Formula; Symmetry; Functional; Mean atomic volume [Å³ per atom]; experimental value
InTe; Fm-3m; PET-OMat-S (machine-learned potential); 31.1; volume = 29.22 Å³/atom (diffraction)
Cd₆S₄TeSe; Cm; GGA-PBEsol; 21.5; -